Calculated properties

At the HSE06 hybrid DFT level, chalcopyrite cadmium germanium diarsenide (under +2.4% shear between [001] and [110]) shows a computed energy band gap of 0.44 eV. In the lab, unstrained CdGeAs2 (I-42d) shows a band gap of 0.57 eV.
At the N12 level, Ca2FeO3 (P-3m1) shows a volume of 11.9 Å3/atom.
At the DFT (PBEsol) level, Mg3V2O8 (R-3m) shows an E_form of -2.63 eV atom⁻¹.
At the TASK level, Cs2CaThSe4 (P2/m) shows a CBM effective mass of 0.98 m₀.
According to DFT (PBEsol), MgHg2Zn3S6 (P3m1) has a c13 of 46.31 GPa, a c33 of 123.8 GPa, a c44 of 18.75 GPa, a VRH Poisson's ratio of 0.348, a longitudinal wave velocity of the polycrystalline aggregate of 4.303 km s⁻¹ and a polycrystalline shear wave velocity of 2.075 km s⁻¹.
According to r2SCAN meta-GGA, Cs2SnHgBr6 (R-3) has a hole eff. mass (directional harmonic avg.) of 0.446 m₀.
At the DFT (PBEsol) level, ordered In0.6Ga0.2Al0.2Sb (R3m) (under +1.5% shear between [0001] and [1-100]) shows a computed energy band gap of 0.00 eV.
According to DFT (PBEsol), Pb5SnS4Se2 (P-3m1) has a lowest zone-center optical phonon frequency (negative if imaginary) of 24.32 cm-1.
At the PET-OMAD-S (machine-learned potential) level, SrMg4AsP7 (P1) shows a polycrystalline shear wave velocity of 3.549 km s⁻¹ and a Debye temperature from elastic constants of 433.4 K.
According to DFT-LDA, ordered InTe0.5S0.5 (Pmn2_1) (uniaxially strained by +2.4% along [001], zero transverse strain) (remark: doubtful: the k-points may have missed a band edge, or a crossing of bands) has a computed energy band gap of 0.48 eV.
According to PET-OMat-S (machine-learned potential), Ga2Al5P4As3 (R3m) (remark: without LO-TO splitting) has a top zone-centre optical mode of 445 cm-1.
At the r2SCAN meta-GGA level, EuGe2-type barium silicide (uniaxially strained by +2.4% along [0001], zero transverse strain) shows a N(E) within ~0.2 eV of EF of 0.253 states/eV per atom, an average electron speed at the Fermi level of 5.588 10⁵ m/s and a uniaxial stress σ (positive in tension) of 1.888 GPa.